DFT results

Hg3SSe2 (P3m1) / AM05 / cell volume per atom: 28.1 Å3/atom
orthorhombic Ti2MoGe2Si4 (C222, #21) / revTPSS / cell volume per atom: 14.0 Å3/atom
cubic Hf4CN3 (Pm-3m, #221) / DFT (PBEsol) / cell volume per atom: 11.6 Å3/atom
CuTl3P2Te2 (P-4m2) / PET-MAD-S 1.6 (machine-learned potential) / cell volume per atom: 29.6 Å3/atom
cadmium tin phosphide chalcopyrite / PET-OMAD-S (machine-learned potential) / cell volume per atom: 25.0 Å3/atom
tetragonal YScIn2N4 (P4/mmm, #123) / hybrid DFT (HSE06) / cell volume per atom: 12.8 Å3/atom
orthorhombic Sc2TiO5 (Cmc21, #36) / DFT (PBEsol) / cell volume per atom: 12.4 Å3/atom
Li3NbO4 (C2/m) / DFT (PBEsol) / cell volume per atom: 9.2 Å3/atom; vs experimental value: volume = 9.39 Å³/atom (20 K, diffraction)
hexagonal Mg5In (P-62m, #189) / DFT (r2SCAN) / cell volume per atom: 22.5 Å3/atom
tetragonal YCoGa5 (P4/mmm, #123) / hybrid DFT (HSE06) / cell volume per atom: 16.9 Å3/atom
hexagonal Ca3Sr3As4P2 (P-62m, #189) / DFT (r2SCAN) / cell volume per atom: 27.9 Å3/atom
monoclinic AlIn2Se2S2 (C2/m, #12) / DFT (PBEsol) / cell volume per atom: 21.5 Å3/atom
Li4S3OH4 (Pm) / DFT (PBEsol) / cell volume per atom: 13.1 Å3/atom
rhombohedral LaTiAs2 (R-3m, #166) / DFT (r2SCAN) / cell volume per atom: 22.6 Å3/atom
orthorhombic BeZnS2 (Pmc21, #26) / DFT (r2SCAN) / cell volume per atom: 16.9 Å3/atom
rock-salt InN (Fm-3m) / DFT (r2SCAN) / cell volume per atom: 12.6 Å3/atom; vs experimental value: InN (P63mc): volume = 15.39 Å³/atom (diffraction)